First-principles data

MnAs (Pnma) by DFT (PBE) → magnetization M 0.81 Bohr magnetons per atom; vs experiment: MnAs (hexagonal NiAs-type, P63/mmc): saturation moment per atom 1.7 μB (single crystal, 0 K, magnetization)
LiLaMn2F8 (#97) by PBE+U → magnetization M 0.00 Bohr magnetons per atom
Cs3MoF6 (#225), at 15 GPa by vdW-DF-cx → magnetization M 0.30 Bohr magnetons per atom
CrCoCl4 (#65), at 2 GPa by DFT-LDA → magnetization M 0.17 Bohr magnetons per atom
Hf2CrN3 (#164) by PBE+rVV10L → magnetization M 0.32 Bohr magnetons per atom
rock-salt nickel monoxide, +1.5% biaxial strain in the (001) plane by HSE06 hybrid DFT (remark: not the ground state) → magnetization M 1.00 Bohr magnetons per atom
MnCoPdNi (#47), -2% biaxial strain in the (100) plane by DFT-LDA → magnetization M 1.34 Bohr magnetons per atom
RhCu (#187) by DFT (PBEsol) → magnetization M 0.15 Bohr magnetons per atom
MnFe2Ni (P4/mmm), +2% uniaxial strain along [001] by DFT-LDA (remark: doubtful) → magnetization M 0.54 Bohr magnetons per atom
Rb2KFeF5 (#127) by r2SCAN meta-GGA → magnetization M 0.45 Bohr magnetons per atom
nickel chromate (#63), +1% uniaxial strain along [100], other dimensions held by DFT (PBEsol) → magnetization M 0.33 Bohr magnetons per atom
Dy2O2Te (I4/mmm), +0.75% biaxial strain in the (001) plane by DFT (PBE) → magnetization M 1.98 Bohr magnetons per atom